WC gives In₂ZnHf (P4/mmm, No. 123) (remark: doubtful) a mean magnitude of the group velocity on the Fermi surface of 6.936 10⁵ m/s. r2SCAN meta-GGA predicts that SnSiO₄ (Cmmm, No. 65) has a Debye temperature (elastic) of 755.6 K. TASK predicts that Sc₂LiNaTe₄ (I4̄, No. 82) has a calculated min. direct gap of 3.007 eV. evGW0@r2SCAN predicts that CsRbH2Br4 (I422) (on the lattice of CsRbH2Cl4) has a calculated electronic band gap of 7.34 eV. HSE06 hybrid DFT predicts that Cu₉Au₂Al (P3̄m1, No. 164) has an atomic volume of 13.2 A^3/atom. r2SCAN meta-GGA predicts that BaAuSiGe2 (I4mm) has an atomic volume of 21.9 A^3/atom. optB86b-vdW predicts that AlRh₂Li (Fm3̄m, No. 225) has an atomic volume of 12.7 A^3/atom. DFT (PBEsol) predicts that SnY₂Se₄ (C2/m, No. 12) (remark: doubtful) has a mean high-frequency relative permittivity of 9.794 and a direction-averaged n(0) of 3.130. r2SCAN meta-GGA gives VTa (P4/nmm) (on the lattice of VW) a bulk resistivity × MFP, basal plane of 4.260 10⁻¹⁶ Ω m² and a (ρλ)_c of 4.335 10⁻¹⁶ Ω m². DFT (PBEsol) predicts that Sn₂SiGe₄C (Cm, No. 8) has a density of states within about 0.4 eV of the Fermi energy of 0.195 states/eV per atom, a Voigt–Reuss–Hill shear modulus of 36.57 GPa, a Young's modulus E in the Hill approximation of 94.08 GPa, a Γ-point frequency of the computational cell's topmost phonon branch of 555.5 cm^-1, a ΔE_mix vs. Cmm2 Sn₂Si₅C and Cmm2 Sn₂Ge₅C of -16.80 meV/atom and a VRH Poisson's ratio of 0.286. DFT (PBEsol) gives Sc₂O₂Se (P3̄m1, No. 164) (-1% uniaxial deformation along [0001]) (remark: without LO-TO splitting) a highest optical phonon frequency at Γ of 500 cm^-1. r2SCAN+D3(BJ) predicts that BeTe (P42/mnm) has a mean high-frequency relative permittivity of 6.566, a direction-averaged n(0) of 2.562 and a ne − no of -0.050. Experiment gives BeTe (F-43m) an electronic permittivity of 6.9 and a refractive index of 2.65 (at 589 nm). DFT-LDA gives HfSc₂N₂ (R3̄m, No. 166) an atomic volume of 13.5 A^3/atom. DFT-LDA gives AgSbS (C2/m) (at 6 GPa) a softest optical mode frequency at q = 0 (negative if unstable) of 55.01 cm^-1. OFR2 gives Sn₂In₇ (P3̄1m, No. 162) an atomic volume of 25.8 A^3/atom. OFR2 predicts that Mo₂CrK₃O₆ (C2/m, No. 12) (remark: not the ground state) has a magnetic moment of 0.25 μB per atom.